DFT results

AcBi2Li3 (P-3m1)
functional: DFT (r2SCAN)
ΔE_f: -0.88 eV atom⁻¹

Pt2Si (P31m), Ni_Pt (11-fold site), 1 of 18 replaced
functional: DFT (PBEsol)
electronic DOS in a window of about ±0.4 eV centered on the Fermi energy: 0.214 states/eV per atom

BaRhSbO6 (P312), Os substituting for Rh, 1 in 6
functional: DFT (r2SCAN)
net spin magnetisation per cell: 9 Bohr magnetons
maximum spin magnetic moment on a single atom: 0.963 Bohr magnetons

D022 VAl3 (I4/mmm)
functional: BLYP
electronic DOS in a window of about ±0.4 eV centered on the Fermi energy: 0.281 states/eV per atom

PtRu2W (P4/mmm), Ru_Pt×, supercell of 32 atoms
functional: DFT (r2SCAN)
average outward breathing displacement of the defect's nearest neighbours: -0.018 Å
largest host-atom relaxation distance: 0.047 Å

SiZr2 (I4/mcm), Li_Zr, 1 of 16 replaced
functional: DFT (r2SCAN)
electronic DOS in a window of about ±0.4 eV centered on the Fermi energy: 0.629 states/eV per atom

Ga2NiO4 (Imma)
functional: hybrid DFT (HSE06)
remark: not the ground state
theoretical max. energy gap near E_F: 3.088 eV
theoretical highest occupied to lowest unoccupied eigenvalue gap: 3.088 eV
maximum spin magnetic moment on a single atom: 1.729 Bohr magnetons
experimental value: Ga2NiO4 (alloy, Fd-3m): band gap = 3.8 eV (film, spectroscopic ellipsometry)

Al2B5N7 (R3m)
functional: DFT (PBEsol)
stiffness matrix element C13: 94.79 GPa
stiffness matrix element C33: 808.1 GPa
stiffness matrix element C44: 151.7 GPa
polycrystalline Poisson's ratio ν (Hill average): 0.219
estimated Vickers hardness (empirical correlation): 31.06 GPa

BaCu4Se3 (Cmcm), As substituting for Se (6-fold site), 1 in 12
functional: DFT (r2SCAN)
substitution energy: 0.68 eV

Ge3Si3C2 (Pmm2), neutral Si vacancy (site 1 of 3), 32-atom cell
functional: rSCAN
electronic DOS in a window of about ±0.4 eV centered on the Fermi energy: 0.111 states/eV per atom

C2MoN2Zr3(010) slab (Cm), 8.0 Å slab
functional: DFT (PBEsol)
theoretical band-gap energy: 0.00 eV

Ir6TaW (P4/mmm), V_Ir× (site 2 of 2), supercell of 32 atoms
functional: hybrid DFT (HSE06)
electronic DOS in a window of about ±0.4 eV centered on the Fermi energy: 0.296 states/eV per atom

Ga2La2SSeTe2 (Pm)
functional: DFT (r2SCAN)
calculated density: 6.044 g/cm^3
mean nearest-neighbour distance: 2.821 Å
length of lattice vector a: 6.133 Å
b: 4.370 Å
unit-cell parameter c: 8.031 Å
β (conventional cell): 90.51 °

NbW (Fd-3m)
functional: DFT (r2SCAN)
volume: 16.7 Å³ per atom

CoGe2Zr3 (Pnma)
functional: r2SCAN+rVV10
electronic DOS in a window of about ±0.4 eV centered on the Fermi energy: 0.642 states/eV per atom

Al5P4Sb(100) slab (I-4), 4.4 Å slab
functional: DFT (r2SCAN)
EA: 4.94 eV

Ge3Sb2Se2Te4 (Cm), V_Te× (site 2 of 4), vs. pure elements, 33 atoms/cell
functional: PET-MAD-S 1.6 (machine-learned potential)
remark: doubtful: it includes the strain energy of another functional's geometry
ΔE_f: 1.09 eV

La4Cu2O (I4/mmm), (100) surface, 9.8 Å film
functional: DFT (PBEsol)
electronic DOS in a window of about ±0.2 eV centered on the Fermi energy: 1.091 states/eV per atom

spinel GeMg2O4, P_O, 1 of 32 replaced
functional: DFT (PBEsol)
theoretical max. energy gap near E_F: 1.417 eV
theoretical highest occupied to lowest unoccupied eigenvalue gap: 0.000 eV
experimental value: GeMg2O4 (spinel, Fd-3m): optical gap = 5.1 eV (film, spectroscopic ellipsometry)

F6RbRu(11-20) slab (R-3m), 11.7 Å slab
functional: r2SCAN+D3(BJ)-ATM
total magnetic moment per atom: 0.38 Bohr magnetons per atom

Pd4Cu5 (I4/mmm)
functional: r2SCAN+rVV10
ΔE_f: -0.08 eV atom⁻¹

Ti2ZnAl3, (100) film, about 8 Å thick (on the ordered crystal's own axes), with Sn for the outermost Al
functional: WC
electronic DOS in a window of about ±0.2 eV centered on the Fermi energy: 0.612 states/eV per atom

Fe2Ni2PdPt(101) slab (P4/mmm), 10.2 Å slab
functional: HSE12s
theoretical band-gap energy: 0.00 eV

GeNaSb(10-10) slab (P63mc), 7.0 Å slab
functional: DFT (PBEsol)
mean nearest-neighbour distance: 2.795 Å
geometric slab thickness excluding atomic radii: 5.420 Å
minimum nearest-neighbour distance: 2.659 Å

AgAlS2 (P3m1)
functional: DFT (PBEsol)
theoretical max. energy gap near E_F: 1.790 eV
theoretical highest occupied to lowest unoccupied eigenvalue gap: 1.790 eV
experimental value: AgAlS2 (chalcopyrite, I-42d): band gap = 3.13 eV

Cu3Ge2Sr(100) slab (C2/m), 7.1 Å slab
functional: DFT (r2SCAN)
theoretical band-gap energy: 0.00 eV

BaCoO7P2 (P-1)
functional: DFT (PBEsol)
maximum spin magnetic moment on a single atom: 2.508 Bohr magnetons

RuSn2 (I4/mcm), Sr substituting for Ru, 1 in 8
functional: DFT (r2SCAN)
substitution energy: 0.94 eV

TiCu2Sb (P4/mmm), neutral Ti-on-Sb antisite, 32-atom cell
functional: DFT (r2SCAN)
average outward breathing displacement of the defect's nearest neighbours: -0.067 Å
largest host-atom relaxation distance: 0.101 Å

InSb2Se2Te2 (P2/m)
functional: r2SCAN+D3(BJ)
remark: doubtful: it includes the strain energy of another functional's geometry
ΔE_f: -0.24 eV atom⁻¹

As2NiTb2 (P63/mmc), Ag_Ni, 1 of 6 replaced
functional: MACE-MPA-0 (machine-learned potential)
substitution energy: 1.01 eV

AgHfZr (P4/nmm), V_Hf×, vs. pure elements, 24 atoms/cell
functional: hybrid DFT (HSE06)
remark: doubtful: it includes the strain energy of another functional's geometry
ΔE_f: 2.75 eV